* NiPd (#164): DFT-LDA mean density of states in a window of roughly ±0.2 eV centred on E$_F$ 2.052 states/eV per atom, mean carrier speed at the Fermi energy 1.914 10⁵ m/s, DOS spin polarization near E$_F$ -75.54 %, largest single-site spin moment (m$_{max}$) 0.795 Bohr magnetons
* SnSi$_2$O$_6$ (#5): rigid-ion Morse (force field) (remark: doubtful: it relaxed to a cell whose proportions differ from the given one's by over 8%) atomic volume 14.8 Å3/atom
* Sr$_2$ZrTiO$_6$ (#87), -2.25% [110] uniaxial strain: PET-MAD-S 1.6+D3(BJ) (machine-learned potential) atomic volume 12.6 Å3/atom
* 2H-AgAlO$_2$: SevenNet-l3i5 (machine-learned potential) atomic volume 11.4 Å3/atom [experiment: volume 11.09 Å³/atom (diffraction)]
* Hg2STe (P4/nmm), at 3 GPa: DFT (PBE) calculated bandgap energy 0.00 eV
* CSi$_7$ (#115): GFN1-xTB (tight binding) elastic constant C$_{33}$ 154.3 GPa, elastic constant C$_{44}$ 67.30 GPa, ν (Hill average) 0.282, Vickers hardness (empirical model) 8.218 GPa, longitudinal wave velocity of the polycrystalline aggregate 8.834 km/s, transverse wave speed c$_T$ in a polycrystalline solid 4.864 km/s
* PbSnSeTe (P4/mmm), +3.6% shear strain between [110] and [001]: DFT-LDA strain energy 2.168 meV per atom, shear stress τ 0.664 GPa
* Bi$_2$Ga$_2$Al$_2$S$_9$ (#55): mBJ orientationally averaged effective hole mass (harmonic average) 2.697 m_e
* ordered In$_{0.75}$Al$_{0.25}$As (#8): PET-OMat-S (machine-learned potential) (remark: without LO-TO splitting) maximum zone-center phonon frequency (no LO-TO splitting) 317 cm⁻¹
* ordered Ge$_{0.125}$Si$_{0.875}$ (#215), under biaxial strain of -3.6% in the (001) plane: DFT (PBE) (remark: without LO-TO splitting) maximum zone-center phonon frequency (no LO-TO splitting) 517 cm⁻¹
* TlGaBi$_2$ (#123), +2% biaxial strain parallel to (001), zero out-of-plane strain: DFT (PBEsol) (remark: doubtful) mean density of states in a window of roughly ±0.2 eV centred on E$_F$ 0.453 states/eV per atom, mean carrier speed at the Fermi energy 6.257 10⁵ m/s, strain energy 6.880 meV per atom
* LaOH (#70), at 6 GPa: r²SCAN+SOC orientationally averaged effective hole mass (harmonic average) 1.185 m_e
* ordered Hf$_{0.5}$Zr$_{0.5}$O$_2$ (#115), under biaxial strain of -1.5% in the (001) plane: DFT (PBEsol) calculated minimum vertical band gap 4.460 eV
* PdGe (#198): DFT (PBE) mean density of states in a window of roughly ±0.2 eV centred on E$_F$ 0.308 states/eV per atom
* GaAl$_3$As$_3$Sb (#8), [001]–[010] shear strain: +4.5%: PBE+D3(BJ) orientationally averaged effective hole mass (harmonic average) 0.188 m_e
* In4TeSeS2 (P3m1): PET-OMAD-S+D3(BJ) (machine-learned potential) (remark: without LO-TO splitting) maximum zone-center phonon frequency (no LO-TO splitting) 263 cm⁻¹